Computed values

Compound & Symmetry & Case & Theory & Result & measured \\
\hline
Ge$_3$As$_4$ & P6$_3$/m & - & PBE & density 4.416 g/cm³; mean distance to the nearest neighbour 2.507 Å; lattice constant a 10.47 Å; lattice constant c 4.097 Å; mean distance from the As site to its 3 nearest neighbours 2.520 Å & - \\
Nb2BiCsO7 & P4/mmm & - & r²SCAN & density 6.185 g/cm³; mean distance to the nearest neighbour 2.110 Å; lattice constant a 3.886 Å; lattice constant c 11.37 Å; mean distance from the Bi site to its 12 nearest neighbours 2.703 Å & - \\
Ga3PAs2 & Pmm2 & - & PBEsol & density 4.958 g/cm³; mean distance to the nearest neighbour 2.398 Å; lattice constant a 3.952 Å; lattice constant b 11.86 Å; lattice constant c 5.573 Å & - \\
TaGe & P6$_3$/mmc & - & PBE & density 9.480 g/cm³; mean distance to the nearest neighbour 2.558 Å; lattice constant a 4.478 Å; lattice constant c 5.116 Å; mean distance from the Ta site to its 4 nearest neighbours 2.572 Å & - \\
RuPdSi$_4$ & R$\bar{3}$m & - & PBEsol & density 5.799 g/cm³; mean distance to the nearest neighbour 2.432 Å; lattice constant a 4.008 Å; lattice constant c 19.75 Å; mean distance from the Pd site to its 8 nearest neighbours 2.486 Å & - \\
CdZnS2 & P-4m2 & - & PBEsol & density 4.591 g/cm³; mean distance to the nearest neighbour 2.382 Å; lattice constant a 3.933 Å; lattice constant c 5.657 Å; shortest distance from Cd to another atom 2.510 Å & - \\
TiSi2 & Fm-3m & - & LDA & density 3.486 g/cm³; mean distance to the nearest neighbour 2.525 Å; lattice constant a 5.831 Å; mean distance from the Ti site to its 8 nearest neighbours 2.525 Å & TiSi2 (Fddd): density 4.07 g/cm³ \\
face-centered cubic metallic rhodium & - & - & PBE & density 12.15 g/cm³; mean distance to the nearest neighbour 2.709 Å; lattice constant a 3.832 Å; mean distance from the Rh site to its 12 nearest neighbours 2.709 Å & density 12.41 g/cm³ (at STP), a = 3.804 Å (fcc, 298 K) \\
W4PBr & P4mm & - & rev-vdW-DF2 & density 13.29 g/cm³; mean distance to the nearest neighbour 2.688 Å; lattice constant a 3.176 Å; lattice constant c 10.48 Å; mean distance from the Br site to its 13 nearest neighbours 3.242 Å & - \\
wurtzite indium(III) phosphide & - & - & PBE & density 4.578 g/cm³; mean distance to the nearest neighbour 2.578 Å; lattice constant a 4.206 Å; lattice constant c 6.901 Å; shortest distance from In to another atom 2.578 Å & InP (F-43m): density 4.79 g/cm³ (theoretical density); InP (P63mc): a = 4.142, c = 6.801 Å (nanostructure, X-ray diffraction) \\
Ta$_3$Al$_5$ & Pmmm & - & r²SCAN & density 8.739 g/cm³; mean distance to the nearest neighbour 2.759 Å; lattice constant a 3.850 Å; lattice constant b 4.045 Å; lattice constant c 8.270 Å; mean distance from the Al site to its first shell of neighbours 2.959 Å & - \\
Ca$_2$ZrSnO$_6$ & P4/mmm & - & PBE & density 4.676 g/cm³; mean distance to the nearest neighbour 2.201 Å; lattice constant a 4.104 Å; lattice constant c 8.140 Å; mean distance from the Ca site to its 12 nearest neighbours 2.894 Å & - \\
ordered CaGa$_{0.5}$In$_{0.5}$ & Amm2 & - & PBEsol & density 4.099 g/cm³; mean distance to the nearest neighbour 3.026 Å; lattice constant a 4.639 Å; lattice constant b 3.907 Å; lattice constant c 11.83 Å; mean distance from the In site to its 2 nearest neighbours 2.881 Å & - \\
LaY$_2$AlO$_6$ & P3m1 & - & PBEsol & density 5.686 g/cm³; mean distance to the nearest neighbour 2.178 Å; lattice constant a 3.616 Å; lattice constant c 11.34 Å; mean distance from the Al site to its 4 nearest neighbours 2.039 Å & - \\
WReS$_3$Se & P3m1 & - & PBE+D3(BJ) & density 8.533 g/cm³; mean distance to the nearest neighbour 2.422 Å; lattice constant a 3.139 Å; lattice constant c 12.43 Å; mean distance from the Re site to its 6 nearest neighbours 2.475 Å & - \\
SiC (silicon carbide) & P$\bar{6}$m2 & - & PBE & density 3.645 g/cm³; mean distance to the nearest neighbour 2.094 Å; lattice constant a 2.867 Å; lattice constant c 2.567 Å; shortest distance from Si to another atom 2.094 Å & SiC (6H, 15R and 3C mixture): density 3.22 g/cm³ (ceramic, hot-pressed, mixed polytypes) \\
BaCaZr$_2$O$_6$ & P4/mmm & - & PBE & density 5.159 g/cm³; mean distance to the nearest neighbour 2.250 Å; lattice constant a 4.187 Å; lattice constant c 8.370 Å; mean distance from the Ca site to its 12 nearest neighbours 2.917 Å & - \\
ordered CdSe$_{0.5}$Te$_{0.5}$ & R$\bar{3}$m & - & PBE & density 6.900 g/cm³; mean distance to the nearest neighbour 2.928 Å; lattice constant a 4.161 Å; mean distance from the Cd site to its 6 nearest neighbours 2.963 Å & - \\
ScB$_5$P$_6$ & Amm2 & - & PBE+D3(BJ) & density 2.538 g/cm³; mean distance to the nearest neighbour 1.900 Å; lattice constant a 6.253 Å; lattice constant b 3.247 Å; lattice constant c 18.36 Å; mean distance from the Sc site to its 3 nearest neighbours 2.326 Å & - \\
EuBi3 & P4/mmm & +1.5% biaxial strain in the (001) plane & PBEsol & density 10.78 g/cm³; strain normal to the (001) plane -2.296 % & - \\
TaAs (tantalum arsenide) & P6$_3$mc & - & PBEsol & density 11.77 g/cm³; mean distance to the nearest neighbour 2.596 Å; lattice constant a 2.994 Å; lattice constant c 9.295 Å; mean distance from the As site to its 4 nearest neighbours 2.661 Å & - \\
PbZn4Se5 & Imm2 & - & LDA & density 5.951 g/cm³; mean distance to the nearest neighbour 2.461 Å; lattice constant a 3.996 Å; lattice constant b 21.23 Å; lattice constant c 5.682 Å; mean distance from the Zn site to its 4 nearest neighbours 2.429 Å & - \\
CdCuO2 & P4/mmm & - & rev-vdW-DF2 & density 7.385 g/cm³; mean distance to the nearest neighbour 2.071 Å; lattice constant a 3.864 Å; lattice constant c 3.131 Å; mean distance from the Cu site to its 4 nearest neighbours 1.932 Å & - \\
SnWS$_4$ & P2/m & - & rev-vdW-DF2 & density 5.661 g/cm³; mean distance to the nearest neighbour 2.446 Å; lattice constant a 5.556 Å; lattice constant b 3.457 Å; lattice constant c 6.587 Å; β of the conventional cell 92.72 ° & - \\